First-principles data

Q: What does PBEsol give for tetragonal Zr$_{5}$TaAu$_{2}$ in P-4m2?
A: The average volume per atom is 20 A^3/atom.

Task: estimate the HSEsol result for monoclinic Sn$_{5}$Si$_{3}$ in Cm.
Answer: average volume per atom 28 A^3/atom

Task: estimate the HSE06 result for orthorhombic Mg$_{2}$MnRuAl$_{2}$ in Cmmm (remark: doubtful).
Answer: average volume per atom 19 A^3/atom

Q: What does HSE06 give for orthorhombic Sc$_{2}$AlN$_{3}$ in Pmmm?
A: The average volume per atom is 10 A^3/atom.

Task: estimate the PET-OMAD-S (machine-learned potential) result for orthorhombic Zr$_{2}$VB$_{4}$ in Immm (+2.4% biaxial strain parallel to (001)).
Answer: average volume per atom 11 A^3/atom

Experiment gives unstrained CaPdF6 (R-3) a volume of 14.18 Å³/atom (diffraction).
Q: What does r²SCAN give for cubic CaPdF$_{6}$ in Fm-3m (+2% biaxial strain parallel to (111))?
A: The average volume per atom is 18 A^3/atom.

When unstrained Co2B (I4/mcm) is measured, the volume is 8.85 Å³/atom (diffraction).
Q: What does r²SCAN give for tetragonal Co$_{2}$B in I4/mcm (+0.8% biaxial strain parallel to (001))?
A: The average volume per atom is 9 A^3/atom.

Task: estimate the r²SCAN+rVV10 result for orthorhombic CaGaAlSe$_{4}$ in Cmcm.
Answer: average volume per atom 26 A^3/atom

Q: What does r²SCAN give for Na4Be4AsP3 in Imm2?
A: The average volume per atom is 17 A^3/atom.

Task: estimate the HSE06 result for beta-Sn$_{3}$N$_{4}$ in P6$_{3}$/m.
Answer: average volume per atom 17 A^3/atom

Q: What does PBEsol give for AlB2PAs2 in Imm2 (at 15 GPa)?
A: The average volume per atom is 14 A^3/atom.

As measured, unstrained Nb3Rh (Pm-3n) has a volume of 16.73 Å³/atom (diffraction).
Q: What does PET-OMat-S (machine-learned potential) give for Nb3Rh in Pm-3n (+0.5% uniaxial strain along [110])?
A: The average volume per atom is 17 A^3/atom.

Measurements on BaTi2O5 (C2) find a volume of 12.70 Å³/atom (293 K, diffraction).
Q: What does r²SCAN give for monoclinic BaTi$_{2}$O$_{5}$ in C2?
A: The average volume per atom is 13 A^3/atom.

Task: estimate the SevenNet-0 (machine-learned potential) result for ScSnTe in P4/nmm (+1% biaxial strain in the (001) plane).
Answer: average volume per atom 26 A^3/atom

Task: estimate the HSE06 result for Hf3ZrGe4Sb4 in I4mm (at 4 GPa).
Answer: average volume per atom 20 A^3/atom

Q: What does PBEsol give for tetragonal Ga$_{3}$NAs$_{2}$ in I-4m2 (+1.5% biaxial strain parallel to (001))?
A: The average volume per atom is 19 A^3/atom.